Within TPSSh, ordered Mg₁.₅Zn₀.₅PbS₂Se in #1 (+1.5% equibiaxial strain in (001)) is found to have a computed band-gap energy of 2.60 eV.

Within PBEsol+DMFT, Cs2MnI6 in Fm-3m is found to have a computed band-gap energy of 0.51 eV.

AgBaCoNaO₈V₂ in #156 was studied in PBEsol+DMFT, where its computed band-gap energy equals 2.13 eV.

BrCsF₂ in #166 was studied in DD-RSH-CAM, where its computed band-gap energy equals 8.14 eV.

Within r²SCAN, Sn3GeSe4 in R3m (-0.5% uniaxial strain along [0001]) is found to have a computed band-gap energy of 0.21 eV.

Within HSEsol, HfNbZr2Ti4As4 in Amm2 is found to have a computed band-gap energy of 0.00 eV.

FeKP in #129 (at 1.5 GPa) was studied in PBEsol+DMFT, where its computed band-gap energy equals 0.00 eV.

Se in C2221 (-2% uniaxial strain along [010]) was studied in HSE06+D3(BJ), where its computed band-gap energy equals 1.63 eV. Experiment gives unstrained Se (hexagonal tellurium structure) a band gap of 1.8 eV (298 K).

GeLi₂PbSe₄ in #121 was studied in HSE06, where its computed band-gap energy equals 2.41 eV.

Within HSE06, CrO₈RbS₂ in #147 (applied [0001]–[11̄00] shear of +1.2%) is found to have a computed band-gap energy of 4.98 eV.

Within vdW-DF2, ordered K₀.₇₅Na₀.₂₅Cl₂F in #139 is found to have a computed band-gap energy of 2.31 eV.

SiSn in P4122 (+5.4% shear strain between [100] and [001]) was studied in HSE06, where its computed band-gap energy equals 0.17 eV.

AuRbSe in #63 (+2% equibiaxial strain in (001)) was studied in HSE06, where its computed band-gap energy equals 2.66 eV.

Within evGW@r2SCAN, BeCdSeTe in #156 is found to have a computed band-gap energy of 2.75 eV.

MoTa₇ in #123 (+2% equibiaxial strain in (001)) was studied in optPBE-vdW, where its computed band-gap energy equals 0.00 eV.

Within PBEsol, BiCsS₂ in #160 (using the CsBiSe₂ cell parameters) is found to have a computed band-gap energy of 1.00 eV. Measurements on unstrained BiCsS2 (γ) find a band gap of 1.1 eV.

Ti5Nb4Al in P4/mmm was studied in r²SCAN, where its computed band-gap energy equals 0.00 eV.

Within HSE12s, monoclinic Cu2GeS3 in Cc is found to have a computed band-gap energy of 1.41 eV. In the lab, it shows a band gap of 1.59 eV (exciton photoluminescence).

calcium fluorotitanate in #225 was studied in HSE06, where its computed band-gap energy equals 6.99 eV.

ordered ZnSn₀.₇₅Si₀.₂₅P₂ in #5 (-1.2% equibiaxial strain in (001)) was studied in HSE12s, where its computed band-gap energy equals 1.87 eV.

Within LDA, S₂Se₂SnW in #160 (at 4.5 GPa) is found to have a computed band-gap energy of 0.00 eV.

V5Te2 in I4/mmm (on the lattice of Ta5Te2) was studied in OFR2, where its computed band-gap energy equals 0.00 eV.

C₃Ti₃V in #63 was studied in LDA, where its computed band-gap energy equals 0.00 eV.

Within WC, Al₃CuNi₄ in #47 is found to have a computed band-gap energy of 0.00 eV.

Within HSE06, AlLiPdSc in #216 (using the ScNiLiAl cell parameters) is found to have a computed band-gap energy of 0.00 eV.

Within PBEsol+D3, indium metal in #139 (uniaxially strained by +2% along [001]) is found to have a computed band-gap energy of 0.00 eV. Experiment gives unstrained In (I4/mmm) a band gap of 0 eV (a metal, no gap).

Within DD-r2SCANH+SOC, C5H4I2OS2 in C2/c is found to have a computed band-gap energy of 3.68 eV.

CaCd₂P₂ in #164 (+2% equibiaxial strain in (0001)) was studied in GW (G₀W₀@PBE), where its computed band-gap energy equals 1.23 eV. In experiments on unstrained CaCd2P2 (P-3m1), the band gap is 1.58 eV (powder, photoluminescence).

Within PBEsol, BrF₃PdTl₂ in #38 (applied [001]–[100] shear of +2.25%) is found to have a computed band-gap energy of 1.01 eV.

Within SOGGA, Ag₄GeS₆Ti in #8 (at 8 GPa) is found to have a computed band-gap energy of 0.00 eV.

CHf₄NZr₄ in #12 was studied in PBEsol, where its computed band-gap energy equals 0.00 eV.

Within r²SCAN, Cu₃S₃TaTe in #160 (+2% uniaxial deformation along [11̄00], cell otherwise fixed) is found to have a computed band-gap energy of 1.76 eV.